First-principles data

r²SCAN run on orthorhombic NiCrB in Pnma finished: G-modulus = 150 GPa, Young's modulus = 363 GPa
r²SCAN run on monoclinic In4Sr in C2/m finished: atomic volume = 29.2 Å^3/atom
HSE run on orthorhombic TaZrLuO6 in Pmn2_1 finished: computed min. direct gap = 5.32 eV
r²SCAN run on tetragonal Nb2K2F11 in I4/mmm finished: total magnetic moment per atom = 0.07 μB per atom
r²SCAN run on Ba2Cd(CN)6 in C2 finished: computed energy gap = 5.02 eV
r²SCAN+U+rVV10 run on monoclinic Re2FeO8 in C2/m finished: atomic volume = 14.4 Å^3/atom
r²SCAN run on trigonal NbLi2As2 in P-3m1 finished: ΔEf = -0.64 eV per atom
r²SCAN run on K2AuSb in Cmcm finished: total magnetic moment per atom = 0.00 μB per atom
r²SCAN run on rhombohedral AlNdH6 in R-3m finished: volumetric mass density = 4.00 g/cm³, ΔE vs. competing phases = -12 meV per atom
a learned potential, which relaxed it where DFT didn't run on trigonal NbTiO3 in P3m1 finished: MLFF-relaxed volume = 11.29 Å^3/atom, formation energy (MLIP relaxation, no DFT) = -2.554 eV per atom, ML-predicted energy above hull at the ML-relaxed geometry = 327 meV per atom
GGA-PBE run on hexagonal Nb3Ta2Si3B in P6_3/mcm finished: ΔEf = -0.68 eV per atom
r²SCAN+rVV10 run on monoclinic SnMgLi2Se4 in Pc finished: computed energy gap = 2.36 eV; vs experiment: SnMgLi2Se4 (orthorhombic): band gap = 2.62 eV
r²SCAN run on tetragonal Cr2VGe in P4_2/mmc finished: atomic volume = 12.7 Å^3/atom
r²SCAN run on TiFeCo2Al2 in P3m1 finished: ΔEf = -0.47 eV per atom
GGA-PBE run on CeThP2 in P4/mmm finished: total magnetic moment per atom = 0.17 μB per atom
PBE against the same mixture run on orthorhombic ReTaGe in Ima2, compare: mixture finished: formation energy from competing phases (GGA-PBE) = 106 meV per atom
r²SCAN run on orthorhombic La2CaS4 in Pbam finished: atomic volume = 25.9 Å^3/atom
r²SCAN run on Co4Be2SiB in I4/mmm finished: volumetric mass density = 7.02 g/cm³, E_coh = 4.94 eV per atom, total DOS at the Fermi energy = 0.19 per eV per atom
r²SCAN run on tetragonal Cu4RbSe3 in P4/mmm finished: volumetric mass density = 5.95 g/cm³, ΔE vs. competing phases = 11 meV per atom, total DOS at the Fermi energy = 0.39 per eV per atom
PBEsol+U+V (U and V by linear response) run on Li2CoTcO4 in C2, element: Tc finished: PBEsol+U+V band gap = 2.53 eV
r²SCAN+rVV10 run on orthorhombic InCaBr3 in Cmcm finished: volumetric mass density = 4.13 g/cm³, ΔE vs. competing phases = -3 meV per atom, E_coh = 3.54 eV per atom
GGA-PBE run on monoclinic Ta3Hf2FeO13 in Cm finished: maximum atomic magnetic moment μ_max = 3.51 Bohr magnetons, magnetisation μ0M = 0.00 T, magnetic energy difference ΔE = E_other − EFM (lowest-energy other order) = -93 meV per magnetic atom
r²SCAN run on LiOsMoO6 in P-421m finished: maximum atomic magnetic moment μ_max = 1.07 Bohr magnetons, magnetisation μ0M = 0.00 T, magnetic energy difference ΔE = E_other − EFM (lowest-energy other order) = -160.9 meV per magnetic atom
r²SCAN run on monoclinic TlOsS2O8 in C2/m finished: atomic volume = 14.5 Å^3/atom
r²SCAN run on tetragonal Ir5NiSc2B2 in P4/mbm finished: atomic volume = 13.2 Å^3/atom
r²SCAN run on rhombohedral FeKF4 in R3m finished: atomic volume = 14.1 Å^3/atom; vs experiment: FeKF4 (Pmn21): volume = 15.11 Å³/atom (diffraction)
HSE run on monoclinic PtIBr in Cm finished: computed energy gap = 1.57 eV
PBEsol+DMFT at 600 K, paramagnetic run on cubic MnC2O5 in Fd-3m, double counting: following, kelvin: 600 finished: paramagnetic bandgap Eg calculated with DMFT = 6.5 eV, maximum single-axis long-lived local moment of the paramagnetic phase from DMFT = 4.9 Bohr magnetons, maximum DMFT instantaneous local moment √⟨m_z²⟩ = 4.91 Bohr magnetons
HSE run on tetragonal InRbSe2 in I4/mcm finished: computed min. direct gap = 2.72 eV
GGA-PBE run on monoclinic Fe3Sb2S4 in P2_1/c finished: volumetric mass density = 6.18 g/cm³, ΔE vs. competing phases = 99 meV per atom, E_coh = 3.92 eV per atom, total DOS at the Fermi energy = 0.27 per eV per atom
GGA-PBE run on cubic Ga2RuLi in Fm-3m finished: volumetric mass density = 7.38 g/cm³, ΔE vs. competing phases = 1 meV per atom, E_coh = 3.73 eV per atom, total DOS at the Fermi energy = 0.43 per eV per atom
GGA-PBE run on orthorhombic AlZnLu in Imma finished: volumetric mass density = 7.85 g/cm³, ΔE vs. competing phases = 20 meV per atom, E_coh = 3.31 eV per atom, total DOS at the Fermi energy = 0.60 per eV per atom